Formula	Space group	System	Theory	Remark	Result	experiment
FeSi-type RhSn	-	-	DFT-PBEsol	-	mean density of states in a window of roughly ±0.2 eV centred on EF 0.285 states/eV per atom	-
hexagonal ZrAuZn₄	P6/mmm	-0.8% biaxial strain in the (11-20) plane	r2SCAN+SOC	-	mean density of states in a window of roughly ±0.2 eV centred on EF 0.378 states/eV per atom	-
SnTiGe2Te2	P4mm	-	DFT-r2SCAN	-	mean density of states in a window of roughly ±0.2 eV centred on EF 0.425 states/eV per atom	-
L21-Ni₂TiAl	-	-	DFT-HSE06	-	mean density of states in a window of roughly ±0.2 eV centred on EF 0.621 states/eV per atom; average vF 4.127 10⁵ m/s	-
1T-palladium diselenide	-	at 10 GPa	DFT-PBEsol	-	mean density of states in a window of roughly ±0.2 eV centred on EF 0.419 states/eV per atom; average vF 6.255 10⁵ m/s	-
trigonal In₂CCl₂	P3̄m1	-	DFT (LDA)	-	mean density of states in a window of roughly ±0.2 eV centred on EF 0.082 states/eV per atom	-
MnGe	P213	-	DFT-r2SCAN	-	mean density of states in a window of roughly ±0.2 eV centred on EF 0.491 states/eV per atom; spin polarization near the Fermi level -15.39 %; maximum local spin moment 2.853 Bohr magnetons	ordered moment 1.81 μB (B20, for Mn, neutron powder diffraction)
orthorhombic Ti₂PtAl₅	Cmmm	-	DFT-PBEsol	-	mean density of states in a window of roughly ±0.2 eV centred on EF 0.387 states/eV per atom; G_VRH 87.68 GPa; aggregate Young's modulus Y (VRH) 216.3 GPa; Poisson's ratio (Voigt–Reuss–Hill average) 0.234; polycrystalline P-wave velocity 6.556 km/s; polycrystalline transverse sound velocity 3.865 km/s	-
cubic indium(II) telluride	Fm3̄m	-	MS2	-	mean density of states in a window of roughly ±0.2 eV centred on EF 0.454 states/eV per atom; average vF 10.21 10⁵ m/s	-
trigonal Sn₂SiGe₃	P3m1	-	HSEsol+SOC	-	mean density of states in a window of roughly ±0.2 eV centred on EF 0.023 states/eV per atom	-
ScTiMn4	F-43m	-3% biaxial strain in the (111) plane, other dimensions held	DFT-r2SCAN	doubtful	mean density of states in a window of roughly ±0.2 eV centred on EF 0.683 states/eV per atom; spin polarization near the Fermi level 55.09 %; maximum local spin moment 1.931 Bohr magnetons; strain energy 28.59 meV per atom; average in-plane stress (tensile positive) -11.53 GPa	-
orthorhombic Ag₂IrCuAl₂	F222	-	DFT (LDA)	-	mean density of states in a window of roughly ±0.2 eV centred on EF 0.285 states/eV per atom	-
tetragonal CdSb₂	I4₁22	-	optB88-vdW	-	mean density of states in a window of roughly ±0.2 eV centred on EF 0.189 states/eV per atom	-
B19 MoIr	Pmma	-2% uniaxial strain along [001]	MVS	-	mean density of states in a window of roughly ±0.2 eV centred on EF 0.634 states/eV per atom; average vF 6.208 10⁵ m/s	-
monoclinic CaZnSn	C2/m	-	DFT-r2SCAN	-	mean density of states in a window of roughly ±0.2 eV centred on EF 0.317 states/eV per atom; directionally averaged bare plasma frequency 3.267 eV; direction-averaged resistivity scaling figure of merit (ρ0λ) 26.71 10⁻¹⁶ Ω m²	-
orthorhombic TiRuIrPt	Pmmm	-	M06-SX	-	mean density of states in a window of roughly ±0.2 eV centred on EF 0.371 states/eV per atom; average vF 7.522 10⁵ m/s	-